DFT results

Q: What does r²SCAN+rVV10 give for the neutral Vac_Sc defect in half-Heusler ScNiSb (24-atom cell)?
A: The theoretical largest energy gap near the Fermi level is 0.388 eV and the theoretical energy of the lowest unoccupied state relative to the highest occupied state is 0.000 eV.
In the lab, undoped ScNiSb (F-43m) shows a band gap of 0.38 eV (Arrhenius fit of resistivity).

Task: estimate the LDA result for the Al_Zn defect (site 2 of 4) in Cd4Zn4SeTe7 in Pm (25% Al).
Answer: theoretical largest energy gap near the Fermi level 0.344 eV and theoretical energy of the lowest unoccupied state relative to the highest occupied state 0.000 eV

Task: estimate the HSE06+D4 result for the Cd_Ga defect in In2GaAlN4 in I-4 (1 in 4) (remark: doubtful).
Answer: theoretical largest energy gap near the Fermi level 0.818 eV and total spin magnetic moment of the cell 1 Bohr magnetons

Task: estimate the r²SCAN result for a neutral O vacancy (4-fold site) in Ba2LaNbO6 in C2/m (40-atom cell) (remark: doubtful: the moment doesn't fit the electron count, so bands are partly filled on this k-mesh).
Answer: theoretical largest energy gap near the Fermi level 2.570 eV and theoretical energy of the lowest unoccupied state relative to the highest occupied state 0.000 eV

Task: estimate the LAK result for the neutral Vac_Zr defect in t-zirconium dioxide (24-atom cell).
Answer: theoretical largest energy gap near the Fermi level 2.957 eV and theoretical energy of the lowest unoccupied state relative to the highest occupied state 1.052 eV
As measured, undoped ZrO2 (tetragonal, P42/nmc) has a band gap of 5.8 eV.

Task: estimate the PBEsol result for KInTe2 in I4/mcm.
Answer: theoretical largest energy gap near the Fermi level 0.886 eV and theoretical energy of the lowest unoccupied state relative to the highest occupied state 0.886 eV

Task: estimate the PBEsol result for the N_O defect (site 3 of 4) in ordered Zr0.25Ti0.75O2 in P2 (1 in 16).
Answer: theoretical largest energy gap near the Fermi level 1.711 eV and theoretical energy of the lowest unoccupied state relative to the highest occupied state 0.582 eV

Task: estimate the HSE06 result for the Ti_Sn defect in cesium hexaiodostannate double perovskite (1 in 4).
Answer: theoretical largest energy gap near the Fermi level 1.142 eV and theoretical energy of the lowest unoccupied state relative to the highest occupied state 1.142 eV

Q: What does PBE+D3(BJ) give for wurtzite AlAs in P63mc?
A: The theoretical largest energy gap near the Fermi level is 1.738 eV and the theoretical energy of the lowest unoccupied state relative to the highest occupied state is 1.738 eV.
In the lab, AlAs (F-43m) shows a band gap of 2.2 eV (0 K).

Q: What does WC give for ordered Sc0.5Al0.5N in R3m?
A: The theoretical largest energy gap near the Fermi level is 2.954 eV and the theoretical energy of the lowest unoccupied state relative to the highest occupied state is 2.954 eV.

Task: estimate the PBE0@PBE result for the Sb_As defect (site 2 of 2) in ordered AlP0.25As0.75 in Pmm2 (1 in 12).
Answer: theoretical largest energy gap near the Fermi level 2.494 eV and theoretical energy of the lowest unoccupied state relative to the highest occupied state 2.494 eV

Q: What does HSE03 give for the neutral C_Si defect in TiSi2C3 in I-4m2 (54-atom cell)?
A: The theoretical largest energy gap near the Fermi level is 1.397 eV and the theoretical energy of the lowest unoccupied state relative to the highest occupied state is 1.397 eV.

Task: estimate the GFN1-xTB (tight binding) result for Sb substituting for Si (site 2 of 2) in 4H-SiC in P63mc (1 in 16).
Answer: theoretical largest energy gap near the Fermi level 1.583 eV and theoretical energy of the lowest unoccupied state relative to the highest occupied state 0.000 eV
Measurements on undoped SiC (4H, P63mc) find a band gap of 3.2 eV (298 K).

Q: What does HSE06@PBE give for Ge3Si3N8 in Pm?
A: The theoretical largest energy gap near the Fermi level is 4.836 eV and the theoretical energy of the lowest unoccupied state relative to the highest occupied state is 4.836 eV.

Task: estimate the PBEsol+D3 result for a neutral N vacancy (site 4 of 6) in InGa3Al2N6 in P3m1 (36-atom cell).
Answer: theoretical largest energy gap near the Fermi level 1.110 eV and theoretical energy of the lowest unoccupied state relative to the highest occupied state 0.000 eV

Q: What does PBE give for the N_O defect (site 3 of 3) in tantala in Cmmm (20% N)?
A: The theoretical largest energy gap near the Fermi level is 0.498 eV and the theoretical energy of the lowest unoccupied state relative to the highest occupied state is 0.216 eV.
Measurements on undoped Ta2O5 (phase not stated) find a band gap of 4.0 eV.

Task: estimate the LDA result for the N_O defect (next to 1 Si) in hafnium orthosilicate in P-6m2 (1 in 24).
Answer: theoretical largest energy gap near the Fermi level 3.482 eV and theoretical energy of the lowest unoccupied state relative to the highest occupied state 0.098 eV
In experiments on undoped HfSiO4 (amorphous), the band gap is 6.0 eV.

Q: What does PBEsol give for the neutral Vac_Bi defect (site 2 of 4) in Bi4P2Te5Se in P3m1 (36-atom cell)?
A: The theoretical largest energy gap near the Fermi level is 0.239 eV and the theoretical energy of the lowest unoccupied state relative to the highest occupied state is 0.000 eV.

Q: What does PBEsol give for the Si_Sb defect (site 1 of 3) in BiSb3Se6 in Cm (1 in 9)?
A: The theoretical largest energy gap near the Fermi level is 0.225 eV and the theoretical energy of the lowest unoccupied state relative to the highest occupied state is 0.000 eV.

Q: What does PBEsol0 give for the neutral In_Ga defect in InGaAlAs3 in Cm (36-atom cell)?
A: The theoretical largest energy gap near the Fermi level is 1.954 eV and the theoretical energy of the lowest unoccupied state relative to the highest occupied state is 1.954 eV.

Q: What does HSE06@PBE give for the neutral Ge_Si defect (site 2 of 4) in SnGeSi4N8 in Pm (28-atom cell)?
A: The theoretical largest energy gap near the Fermi level is 3.976 eV and the theoretical energy of the lowest unoccupied state relative to the highest occupied state is 3.976 eV.

Q: What does GFN1-xTB (tight binding) give for the P_S defect in 2H-WSSe (1 in 8) (remark: doubtful: it relaxed to a cell whose proportions differ from the given one's by over 8%)?
A: The theoretical largest energy gap near the Fermi level is 0.633 eV and the theoretical energy of the lowest unoccupied state relative to the highest occupied state is 0.000 eV.
As measured, WSSe (P3m1) has an optical gap of 1.84 eV (film, 1 layer, photoluminescence band centre).

Q: What does HSE06@PBE give for a neutral Si interstitial in α-Si3N4 in P31c (28-atom cell)?
A: The theoretical largest energy gap near the Fermi level is 2.171 eV and the theoretical energy of the lowest unoccupied state relative to the highest occupied state is 1.732 eV.
As measured, undoped Si3N4 (P31c) has an optical gap of 5.6 eV (powder, diffuse reflectance edge).

Q: What does TPSS give for the S_N defect in BC2N in P2221 (12.5% S)?
A: The theoretical largest energy gap near the Fermi level is 1.586 eV and the theoretical energy of the lowest unoccupied state relative to the highest occupied state is 0.000 eV.
Measurements on undoped BC2N (phase not stated) find a band gap of 2.0 eV.